crystal	symmetry	functional	estimated E_abs (Ce³⁺, lowest 4f→5d) [eV]
KNa2GdBr6	R3	r2SCAN+U ΔSCF, scaled to measurement	3.55
La4Ga2O9	P21/c	r2SCAN+U ΔSCF, scaled to measurement	2.99
Sr7ZrSi6O21	R-3	PBEsol ΔSCF, scaled to measurement	3.90
Gd2B4O9	P-1	PBEsol ΔSCF, scaled to measurement	4.11
SrMg2P2	P-3m1	r2SCAN+U ΔSCF, scaled to measurement	2.20
CaAl2Se4	Cccm	r2SCAN+U ΔSCF, scaled to measurement	3.02
SrHgSiS4	Ama2	PBEsol ΔSCF, scaled to measurement	3.26
BaMg(CO3)2	R-3c	PBEsol ΔSCF, scaled to measurement	3.93
Ba2Zn2ClF7	P21/m	PBEsol ΔSCF, scaled to measurement	4.29
SrAl2Se4	Cccm	r2SCAN+U ΔSCF, scaled to measurement	3.06
Sr2BN2I	P21/m	r2SCAN+U ΔSCF, scaled to measurement	2.76
Cs3Sr2F7	I4/mmm	PBEsol ΔSCF, scaled to measurement	4.11
SrSbF5	Pbcm	r2SCAN+U ΔSCF, scaled to measurement	4.64
Lu2ZrO5	Cmcm	PBEsol ΔSCF, scaled to measurement	3.15
Sr3AlO4F	I4/mcm	r2SCAN+U ΔSCF, scaled to measurement	3.33
NaBa3SbO6	R-3c	r2SCAN+U ΔSCF, scaled to measurement	3.17
Ba(SCN)Cl	P21/m	r2SCAN+U ΔSCF, scaled to measurement	3.86
LaZn2PN4	I-42m	r2SCAN+U ΔSCF, scaled to measurement	2.85
orthorhombic SrHfO3	Pnma	r2SCAN+U ΔSCF, scaled to measurement	4.18
Y2Si3O3N4	P21	PBEsol ΔSCF, scaled to measurement	2.98
Ca2AlO3Cl	P4/nmm	r2SCAN+U ΔSCF, scaled to measurement	3.50
SrAlSiN3	P21	r2SCAN+U ΔSCF, scaled to measurement	2.89
Cs2CaH4	I4/mmm	r2SCAN+U ΔSCF, scaled to measurement	2.30
BaSiN2	Cmce	PBEsol ΔSCF, scaled to measurement	3.32